DFT (PBE) predicts that La4InSnSi4 (P4/m) (at 4.5 GPa) has a theoretical electronic band gap of 0.00 eV.
r2SCAN+rVV10 gives Ca4Au2PbBi (R-3m) (remark: doubtful) an average DOS within approximately ±0.2 eV of the Fermi level of 0.307 states/eV per atom.
DFT (PBEsol) gives BaCuSnO4 (I4mm) (at 8 GPa) a mean atomic volume of 12.8 Å³ per atom.
Experiment gives AlN (F-43m) a highest zone-centre phonon of 646 cm⁻¹ (film, infrared spectroscopic ellipsometry). r2SCAN+D4 predicts that wurtzite AlN (remark: without LO-TO splitting) has a highest optical phonon frequency at Γ of 746 cm^-1.
PET-OMat-S (machine-learned potential) predicts that HfTi2N3 (P-3m1) (-0.5% [0001] uniaxial strain) has a strain energy of 0.248 meV atom⁻¹ and a σ_uniaxial (tensile > 0) of -1.575 GPa.
When CdO (Fm-3m) at ambient pressure is measured, the volume is 12.95 Å³/atom (diffraction). DFT (PBE) gives B1 CdO (at 4 GPa) a mean atomic volume of 13.2 Å³ per atom.
GFN1-xTB (tight binding) gives ordered Sn0.2Si0.8C (P3m1) (+1.5% biaxial strain in (11-20), no Poisson relaxation) a theoretical electronic band gap of 1.94 eV.
rev-vdW-DF2 gives WMoS2Te2 (P-6m2) (-0.8% isotropic strain within the (10-10) plane) a cell parameter along the c axis of 13.15 angstrom, a D_calc of 7.812 g cm⁻³, a mean distance to the closest neighbouring atom of 2.580 angstrom, a shortest Mo–neighbor distance in the first coordination shell of 2.451 angstrom, a d_max from Mo to its first coordination shell of 2.460 angstrom and a strain component in the direction normal to (10-10) of 0.420 %.
rSCAN predicts that Zr6NbN7 (R-3m) has an average DOS within approximately ±0.4 eV of the Fermi level of 0.325 states/eV per atom.
PBE+D3(BJ) gives Ta2WMoSe8 (P3m1) a mean atomic volume of 20.6 Å³ per atom.
DFT (r2SCAN) predicts that Ca2PF (P-3m1) has a mean atomic volume of 22.5 Å³ per atom.
PBE+D3(BJ) predicts that ordered MoS0.5Se1.5 (P-6m2) (-1% isotropic strain within the (0001) plane) has a cell parameter a of 3.212 angstrom, a cell parameter along the c axis of 25.23 angstrom, a D_calc of 6.790 g cm⁻³, a mean distance to the closest neighbouring atom of 2.480 angstrom, a shortest Mo–neighbor distance in the first coordination shell of 2.405 angstrom and a d_max from Mo to its first coordination shell of 2.523 angstrom.
When MnPt3 (Pm-3m) is measured, the ordered moment is 3.6 μB (for Mn, 77 K, neutron diffraction with magnetization). DFT (PBEsol) predicts that L12 MnPt3 (Pm-3m) has an average DOS within approximately ±0.2 eV of the Fermi level of 0.812 states/eV per atom, a mean carrier speed at the Fermi energy of 4.068 10⁵ m/s, a spin polarisation of the electronic states near the Fermi level of 29.26 % and a maximum site-projected spin moment of 3.686 μ_B.
DFT (PBE) gives Hf2Ta3C5 (R-3m) (at 3 GPa) an average DOS within approximately ±0.2 eV of the Fermi level of 0.258 states/eV per atom.
PET-OMAD-S (machine-learned potential) gives Ru2IrAg (Pmm2) a mean atomic volume of 14.2 Å³ per atom.
DFT (PBEsol) predicts that ordered Ta0.5Nb0.5Al3 (C2) has a D_calc of 5.803 g cm⁻³, a mean distance to the closest neighbouring atom of 2.701 angstrom, a cell parameter a of 9.347 angstrom, a b-axis lattice constant of 11.47 angstrom, a cell parameter along the c axis of 7.650 angstrom and a lattice angle β of the conventional cell of 114.2 deg.
Experiment gives ZnS (P63mc) a band gap of 3.91 eV (2H, 2 K, gap at Gamma). DFT (r2SCAN) predicts that wurtzite ZnS (P63mc) has a theoretical electronic band gap of 2.59 eV.
DFT (PBE) gives In2GaAlP4 (Pm) a theoretical lowest direct bandgap of 1.062 eV.
DFT (LDA) predicts that ordered W0.25Mo0.75Se2 (P-6m2) has a mean atomic volume of 19.6 Å³ per atom.
DFT (r2SCAN) gives ordered Sn0.5Ge0.25Si0.25 (P-4m2) (remark: without LO-TO splitting) a highest optical phonon frequency at Γ of 341 cm^-1.
CHGNet 0.3.0 (machine-learned potential) gives Hf3N2 (R3m) (-1.6% isotropic strain within the (10-10) plane) a strain energy of 4.478 meV atom⁻¹ and a mean in-plane stress (negative in compression) of -3.277 GPa.
SevenNet-l3i5+D3(BJ) (machine-learned potential) gives KLiTaNbO6 (R3) a ΔHf of -2.55 eV/atom.
DFT (r2SCAN) predicts that Cr2TaNbO8 (Amm2) has a maximum site-projected spin moment of 2.870 μ_B.
PET-OMAD-S (machine-learned potential) predicts that ordered Cd0.5Zn0.5Se (P3m1) has a ΔHf of -0.59 eV/atom.
DFT (PBEsol) gives CaCl2-type CaBr2 (Pnnm) an average electron effective mass of 0.78 m_0.
hybrid DFT (HSE06) gives a two-dimensional (2D) nanosheet of CeLaTe6 (remark: doubtful) a maximum site-projected spin moment of 0.989 μ_B.
DFT (PBE) predicts that Bi2RuFeO6 (R3) (-0.8% [0001] uniaxial strain) (remark: doubtful) has a magnetic moment of 0.39 Bohr magnetons per atom.
r2SCAN+rVV10 predicts that GeSb2Se2Te2 (R3m) (remark: doubtful) has an average DOS within approximately ±0.2 eV of the Fermi level of 0.191 states/eV per atom.
DFT (LDA) predicts that Ti3Hf2C2N3 (I4/mmm) (+2.4% biaxial strain in the (001) plane) has a theoretical electronic band gap of 0.00 eV.
DFT (r2SCAN) predicts that PbMgSeTe (P3m1) (remark: doubtful: it includes the strain energy of another functional's geometry) has a ΔHf of -0.79 eV/atom.
DFT (PBE) predicts that Ga2NAs (P3m1) (+2% [11-20] uniaxial strain) has a cell parameter a of 3.628 angstrom, a cell parameter along the c axis of 6.079 angstrom, a D_calc of 5.401 g cm⁻³, a mean distance to the closest neighbouring atom of 2.113 angstrom, a shortest As–neighbor distance in the first coordination shell of 2.375 angstrom and a d_max from As to its first coordination shell of 2.497 angstrom.
DFT (PBEsol) predicts that Ta2NbN3 (P-6) (-2% isotropic strain within the (10-10) plane) has a strain energy of 19.32 meV atom⁻¹ and a mean in-plane stress (negative in compression) of -13.61 GPa.